Simulation summary

When tungsten sulfoselenide in C2/m, no. 12 is calculated with PBE+D3(BJ), the unit-cell edge length a is 25.64 Å, the unit cell dimension b is 3.216 Å, the c is 5.557 Å, the density is 8.719 g/cm^3, the average nearest-neighbor distance ⟨dNN⟩ is 2.447 Å and the angle β between the conventional lattice vectors a and c is 101.4 deg.
When BiYO2Te in I4mm is calculated with LDA, the unit-cell edge length a is 3.888 Å and the c is 12.33 Å.
We ran r²SCAN on oxygen at the nitrogen position (O_N) in B2NP in P-4m2, no. 115 (1 in every 8 substituted) and found that its unit-cell edge length a is 2.957 Å, its c is 4.100 Å, its doped-site bond distance d_avg, averaged over the 4 nearest neighbours is 2.037 Å and its relative change in volume per atom is 2.933 %.
When lithium at the sodium position (Li_Na) in NaNbS2 (sodium niobium sulfide) in P63/mmc, no. 194 (1 in every 8 substituted) is calculated with r²SCAN, the unit-cell edge length a is 3.408 Å, the c is 14.00 Å, the doped-site bond distance d_avg, averaged over the 6 nearest neighbours is 2.723 Å and the relative change in volume per atom is -1.110 %.
We ran LDA on titanium at the gallium position (Ti_Ga) in MgScGaO4 (magnesium scandium gallium oxide) in R3m, no. 160 (1 in every 4 substituted) and found that its unit-cell edge length a is 3.281 Å, its c is 24.88 Å, its doped-site bond distance d_avg, averaged over the 5 nearest neighbours is 1.931 Å and its relative change in volume per atom is 1.120 %.
We ran PBE on HfTi2N3 (hafnium titanium nitride) in P-3m1, no. 164 and found that its unit-cell edge length a is 3.093 Å and its c is 7.490 Å.
In experiments on AlCu (body-centered orthorhombic), the density is 5.13 g/cm³. We ran PBEsol on the Al-Cu compound AlCu in R-3m, no. 166 and found that its unit-cell edge length a is 2.756 Å, its c is 12.23 Å, its density is 5.607 g/cm^3, its average nearest-neighbor distance ⟨dNN⟩ is 2.586 Å and its shortest interatomic contact is 2.586 Å.
When InGaAl3As5 in R3m is calculated with PBE, the unit-cell edge length a is 4.118 Å and the c is 50.45 Å.
When BiOBr (tetragonal, P4/nmm) is measured, the density is 8.082 g/cm³ (288 K). When bismuth oxide bromide in Pnma, no. 62 is calculated with r²SCAN, the unit-cell edge length a is 7.400 Å, the unit cell dimension b is 3.913 Å, the c is 9.299 Å, the density is 7.521 g/cm^3, the average nearest-neighbor distance ⟨dNN⟩ is 2.459 Å and the average distance from Br to its 3 nearest neighbors is 3.150 Å.
We ran PBE on BaPbZr2O6 (barium lead zirconium oxide) in Pmm2, no. 25 and found that its unit-cell edge length a is 4.212 Å, its unit cell dimension b is 8.418 Å and its c is 4.255 Å.
When iodine at the sulfur position (I_S) in PtSnS (platinum tin sulfide) in P213, no. 198 (dopant: I, 25%) is calculated with PBEsol, the unit-cell edge length a is 6.257 Å, the doped-site bond distance d_avg, averaged over the 4 nearest neighbours is 2.720 Å and the relative change in volume per atom is 7.190 %.
When arsenic at the sulfur position (As_S) (next to 3 Zr) in ZrVS4 (zirconium vanadium sulfide) in P-6m2, no. 187 (doped at 1 in 16, biaxially strained by +1% in the (0001) plane) is calculated with PBE+D3(BJ), the unit-cell edge length a is 3.390 Å, the c is 11.55 Å, the doped-site bond distance d_avg, averaged over the 3 nearest neighbours is 2.781 Å and the relative change in volume per atom is -0.805 %.
When GeNiTiV in Pmn21, no. 31 is calculated with PBEsol, the unit-cell edge length a is 4.190 Å, the unit cell dimension b is 5.016 Å, the c is 5.101 Å, the density is 7.130 g/cm^3, the average nearest-neighbor distance ⟨dNN⟩ is 2.502 Å and the shortest interatomic contact is 2.461 Å.
We ran LDA on Se2SiO6 in P21/c and found that its unit-cell edge length a is 4.895 Å, its unit cell dimension b is 6.469 Å, its c is 8.474 Å, its density is 4.223 g/cm^3, its average nearest-neighbor distance ⟨dNN⟩ is 1.726 Å and its angle β between the conventional lattice vectors a and c is 124.2 deg.
We ran PBE on YScInN3 in P21/m and found that its unit-cell edge length a is 4.742 Å, its unit cell dimension b is 4.749 Å and its c is 7.423 Å.
When In substituting for Si (next to 1 Co and 3 Ni) in Co2NiSi6 in P-3m1 (16.7% In) is calculated with PBE (remark: doubtful), the unit-cell edge length a is 3.811 Å, the c is 10.23 Å and the doped-site bond distance d_avg, averaged over the 4 nearest neighbours is 2.635 Å.
When carbon at the nitrogen position (C_N) in ordered Hf0.5Zr0.5N in P-6m2, no. 187 (dopant: C, 12.5%) is calculated with r²SCAN, the unit-cell edge length a is 3.172 Å, the c is 5.466 Å, the doped-site bond distance d_avg, averaged over the 6 nearest neighbours is 2.274 Å and the relative change in volume per atom is 1.012 %.
We ran PBE on ordered Zr0.5Ti0.5C in R-3m, no. 166 and found that its unit-cell edge length a is 3.212 Å, its c is 15.64 Å, its density is 5.816 g/cm^3, its average nearest-neighbor distance ⟨dNN⟩ is 2.244 Å and its shortest interatomic contact is 2.220 Å.
Measurements on PbTiO3 (I4/m) find a = 12.385, c = 3.82 Å (293 K, synchrotron powder diffraction). When pre-perovskite PbTiO3 in I4/m is calculated with PBE, the unit-cell edge length a is 12.69 Å and the c is 3.797 Å.
When a (111) film of Co (about 10 Å thick) is calculated with PBEsol, the unit-cell edge length a is 2.448 Å, the average nearest-neighbor distance ⟨dNN⟩ is 2.413 Å and the z_max − z_min of the atomic positions is 7.933 Å.
When ordered InBr0.5I0.5 in Amm2, no. 38 is calculated with PBEsol, the unit-cell edge length a is 4.586 Å, the unit cell dimension b is 4.638 Å, the c is 12.17 Å, the density is 5.601 g/cm^3, the average nearest-neighbor distance ⟨dNN⟩ is 3.078 Å and the shortest interatomic contact is 3.010 Å.
We ran LDA on CGe3 in R3m, no. 160 and found that its unit-cell edge length a is 3.575 Å, its c is 18.11 Å, its density is 5.715 g/cm^3, its average nearest-neighbor distance ⟨dNN⟩ is 2.106 Å and its shortest interatomic contact is 1.983 Å.
When arsenic at the silicon position (As_Si) (site 5 of 13) in GeSi13 in R3m, no. 160 (1 in every 39 substituted) is calculated with PBE, the unit-cell edge length a is 3.889 Å, the c is 66.55 Å, the doped-site bond distance d_avg, averaged over the 4 nearest neighbours is 2.456 Å and the relative change in volume per atom is 0.113 %.
When AlB3P4 in P-43m, no. 215 is calculated with PBEsol, the unit-cell edge length a is 4.786 Å.